* monoclinic Ra3ScRhO6 (C2/m, no. 12): r2SCAN meta-GGA mean atomic volume 17.3 Å^3/atom
* Si with 3×10¹⁴ cm⁻³ P: VASP (PBEsol) (remark: the next with an even envelope) ΔE to the next level 7.21 meV
* monoclinic Rh14Cu6Sn9 (C2/m, no. 12): DFT (PBEsol) mean atomic volume 15.2 Å^3/atom
* Li2CdSe2 (P-4m2): G₀W₀@r2SCAN smallest direct energy gap from single-shot GW with r²SCAN orbitals and eigenvalues 3.13 eV, r2SCAN-based G0W0 direct–fundamental gap difference 0.00 eV
* Al2GaInP4 with its cation plane in contact with +1.25% strained silicon: DFT (PBEsol) unsigned barrier strain 1.12 %
* monoclinic K2PaF7 (C2/c, no. 15): r2SCAN meta-GGA formation energy -3.77 eV atom⁻¹
* tetragonal Sr2MgO2Cl2 (I4/mmm, no. 139): r2SCAN meta-GGA mean atomic volume 18.0 Å^3/atom
* triclinic Hf2Br7 (P-1, no. 2), spin polarization neglected: vdW-DF-cx mass density 5.49 g/cc
* K5LiSc6Cl12F12 (P21): HSE06 hybrid DFT calculated bandgap 6.03 eV
* cubic CaLa3H11 (Pm-3m, no. 221), element: H, temperature: 600, vacancies: 2: PET-MAD, by classical dynamics base-10 logarithm of the hydrogen tracer diffusivity D* (or its upper bound) at 600 K and 2% vacancies on the H sublattice, by MD using a universal MLIP -4.90 cm²/s, log₁₀ σ_H (ionic, 600 K, 2% of H sites vacant, universal-potential MD, value or upper limit) 0.63 S/cm, Arrhenius barrier E_act for H diffusion at a vacancy fraction of 2% on H sites, by MD with a universal ML force field 0.16 eV
* GeO2, doped with 10^19.3 cm⁻³ Ga, grown at 1300 °C with anion share 1 and 10^0 bar of hydrogen, annealed at 1100 °C: our DFT code (r2SCAN) (remark: hydrogen from H2 or its compound with the anion, whichever gives it the lower chemical potential) Fermi energy εF at a temperature of 300 K 0.0544 eV, acceptor ionization energy EA 0.112 eV, base-10 logarithm of the compensating charge per cubic centimeter 12.71, log₁₀(solubility/cm⁻³) 20.78, supersaturation (μ − μ_sat) -0.997 eV
* tetragonal ErPt2Si2 (I4/mmm, no. 139): r2SCAN meta-GGA mean atomic volume 16.9 Å^3/atom
* Ca impurity in a 4 nm Ga22In14N36 layer: VASP (HSE06 on PBE+U geometries) energy level above the valence-band maximum (VBM) 0.4943 eV, log₁₀ of the SRH-limited carrier lifetime -4.04 s, IQE at J = 1000 A/cm² 40.0 %
* rhombohedral Co2PtCu(0001) (R-3m, no. 166): r2SCAN meta-GGA DFT-r2SCAN adsorption energy of atomic carbon 3.44 eV, r2SCAN Ead(CH3) 0.57 eV, E_ads(C) − E_ads(CH3) (r²SCAN) 2.86 eV
* trigonal Ba2Mg4Bi3Sb (P3m1, no. 156): a search for surface states (r2SCAN) calculated surface band gap 1.08 eV
* orthorhombic LiBaSb (Pnma, no. 62): HSE06 hybrid DFT calculated Eg^dir 1.03 eV
* orthorhombic RhCu4Zn(131) (Cmmm, no. 65): RPBE RPBE dissociative adsorption energy of CH4 (adjacent fragments) 0.58 eV
* trigonal Pt2In3(01-11) (P-3m1, no. 164): r2SCAN+rVV10 γ_surf 1.11 J/m2
* orthorhombic RhZnSb (Pnma, no. 62): DFT (PBEsol) mass density 8.72 g/cc, DOS at the Fermi level 0.63 per eV per atom
* rhombohedral TlZrTe2 (R-3m, no. 166): r2SCAN+rVV10 formation energy -0.77 eV atom⁻¹
* rhombohedral HgAl2O(BO3)2 (R32, no. 155): HSE06 hybrid DFT calculated Eg^dir 4.24 eV
* tetragonal Ac2MgNi2(310) (P4/mbm, no. 127), spin polarization neglected: r2SCAN meta-GGA γ_surf 0.87 J/m2
* orthorhombic KCuZrSe3 (Cmcm, no. 63): r2SCAN+rVV10 formation energy -1.32 eV atom⁻¹
* zinc-blende AlAs (F-43m, no. 216): HSE06+D3 mean atomic volume 22.1 Å^3/atom [expt.: volume = 22.67 Å³/atom (diffraction)]